First-principles data

Q: What does DFT-PBEsol give for B2 W0.5Mo0.5 (space group Pm-3m)?
A: The D(E) averaged from about 0.2 eV below to about 0.2 eV above EF is 0.547 states/eV per atom.

Q: What does PET-MAD-S 1.6+D3(BJ) (machine-learned potential) give for Al2B4N5Sb (space group Amm2)?
A: The volume is 13 Å3/atom.

Q: What does DFT (LDA) give for wurtzite AlAs (-1.5% equibiaxial strain in (0001)) (remark: without LO-TO splitting)?
A: The highest Γ-point phonon frequency is 371 cm^-1.
In the lab, unstrained AlAs (zinc blende, F-43m) shows a highest zone-centre phonon of 363 cm⁻¹ (Raman).

Task: estimate the RPBE result for ordered In0.5Al0.5Sb0.25As0.75 (space group Pm).
Answer: average electron effective mass 0.06 m_e

Task: estimate the PET-OMat-S (machine-learned potential) result for FeTi (space group Pm-3m).
Answer: longitudinal sound velocity vl (polycrystalline) 6.791 km/s, transverse sound velocity vt of the polycrystalline aggregate 3.745 km/s and Debye characteristic temperature from elastic data 530.0 K
In the lab, it shows a Debye temperature of 529 K (CsCl type, Mossbauer lattice temperature from 78-295 K slope, bare Fe atom mass assumed, 57Fe Mossbauer recoil-free fraction).

Task: estimate the EAM (force field) result for Co2Cu (space group I4/mmm).
Answer: elastic tensor component C44 94.49 GPa, Poisson's ratio (Voigt–Reuss–Hill average) 0.324, longitudinal sound velocity vl (polycrystalline) 5.167 km/s, transverse sound velocity vt of the polycrystalline aggregate 2.639 km/s and Debye characteristic temperature from elastic data 391.6 K

Task: estimate the DFT-PBE result for Li2CdSiO4 (space group C2/m) (+1.2% equibiaxial strain in (001)).
Answer: calculated E_gap 2.2 eV

Q: What does DFT-PBEsol give for NiTi2S2Se2 (space group C2/m)?
A: The average of the 6 shortest interatomic distances from the Ni site is 2.384 Å.

Q: What does PBE+D3(BJ) give for InGaAs2 (space group P3m1)?
A: The volume is 26 Å3/atom.

Task: estimate the PBE+SOC result for Sn3Ge2Si (space group Imm2) (remark: doubtful: it includes the strain energy of another functional's geometry).
Answer: ΔHf 0.1 eV per atom

Task: estimate the MACE-MPA-0 (machine-learned potential) result for Ni2AuSn (space group F-43m).
Answer: min. optical phonon freq. at Γ (imag. as negative) 99.29 cm^-1

Task: estimate the MACE-MPA-0 (machine-learned potential) result for YLuPBi (space group R3m).
Answer: arithmetic mean of the Voigt and Reuss shear moduli 32.47 GPa, E_VRH 83.83 GPa, elastic tensor component C11 101.9 GPa, elastic tensor component C12 32.63 GPa, elastic tensor component C13 61.08 GPa and elastic tensor component C33 92.99 GPa

Task: estimate the DFT-PBEsol result for cerium iridium arsenide (CeIrAs) (space group P63/mmc).
Answer: theoretical density 11.42 g/cm^3, average nearest-neighbour interatomic distance 2.670 Å, length of lattice vector a 4.254 Å, cell parameter along the c axis 7.555 Å and average of the 3 shortest interatomic distances from the Ir site 2.456 Å

Q: What does DFT-PBE give for Cs2TiCl3Br3 (space group R3m) (under 3 GPa)?
A: The calculated minimum direct band gap is 1.564 eV.

Task: estimate the PET-OMat-S (machine-learned potential) result for TaTi5C4Si2 (space group P-3m1) (remark: without LO-TO splitting).
Answer: highest Γ-point phonon frequency 666 cm^-1

Q: What does GW (G0W0 from PBEsol) give for zinc-blende ZrC?
A: The calculated minimum direct band gap is 0.538 eV.

Q: What does revPBE give for YScInN3 (space group I4mm)?
A: The orientationally averaged effective hole mass (harmonic average) is 0.363 m_e.

Task: estimate the PBE+D4 result for bcc K.
Answer: volume 70 Å3/atom
As measured, it has a volume of 71.77 Å³/atom (66 K, diffraction).

Task: estimate the mBJ result for Ni2GeO4 (space group Fd-3m) (spins ferromagnetic).
Answer: net spin moment 0.6 μ_B/atom

Q: What does PET-OMAD-S+D3(BJ) (machine-learned potential) give for ordered KO3Br0.5Cl0.5 (space group R3m)?
A: The volume is 16 Å3/atom.

Task: estimate the TPSS result for ordered Ba0.5Sr0.5ZrO3 (space group Fm-3m).
Answer: volume 15 Å3/atom

Q: What does PET-OMAD-S (machine-learned potential) give for sodium aluminum telluride (NaAlTe2) (space group I4/mcm) (uniaxially strained by +1.5% along [100])?
A: The volume is 28 Å3/atom.

Q: What does r2SCAN+rVV10 give for calcium chromium oxide (Ca2Cr2O5) (space group Pbam) (remark: not the ground state)?
A: The largest single-site spin moment (m_max) is 2.288 Bohr magnetons.

Q: What does DFT-PBE give for TaP (space group P63/mmc)?
A: The volume is 16 Å3/atom.

Task: estimate the DFT-r2SCAN result for Si4C3Ge (space group Amm2).
Answer: D(E) averaged from about 0.2 eV below to about 0.2 eV above EF 0.092 states/eV per atom

Task: estimate the DFT-PBEsol result for In3Ga3NAs5 (space group Pm) (uniaxially strained by -0.8% along [001]).
Answer: length of lattice vector a 7.008 Å, unit-cell parameter b 4.029 Å, cell parameter along the c axis 9.718 Å, theoretical density 5.702 g/cm^3, average nearest-neighbour interatomic distance 2.328 Å and d_min(N–first shell) 1.953 Å

Task: estimate the GFN1-xTB (tight binding) result for gallium aluminum arsenide (Ga2AlAs3) (space group P3m1) (biaxially strained by +2.4% in the (0001) plane, cell otherwise fixed).
Answer: strain energy Es 11.02 meV per atom and average in-plane normal stress (+ tensile, − compressive) 2.968 GPa

Q: What does DFT-PBEsol give for lead tin titanium oxide (Pb3Sn2TiO9) (space group Pm) (-0.8% equibiaxial strain in (001))?
A: The orientationally averaged effective hole mass (harmonic average) is 0.767 m_e, the strain energy Es is 1.209 meV per atom and the average in-plane normal stress (+ tensile, − compressive) is -1.558 GPa.

Q: What does DFT-PBE give for rock-salt YbO (remark: doubtful)?
A: The theoretical density is 11.84 g/cm^3, the average nearest-neighbour interatomic distance is 2.367 Å, the length of lattice vector a is 4.734 Å and the average of the 6 shortest interatomic distances from the O site is 2.367 Å.
When it is measured, a = 4.877 Å (rock salt, phase prepared at high pressure).

Q: What does DFT-PBE give for barium copper oxide (BaCu2O2) (space group I41/amd) (biaxially strained by -4.5% in the (100) plane, cell otherwise fixed)?
A: The calculated E_gap is 1.1 eV.

Task: estimate the DFT-PBEsol result for praseodymium indium nitride (Pr3InN) (space group Pm-3m) (+1.6% equibiaxial strain in (001)).
Answer: net spin moment 1.4 μ_B/atom

Q: What does HSE06@PBE give for B2NAs (space group P-6m2)?
A: The calculated minimum direct band gap is 0.752 eV.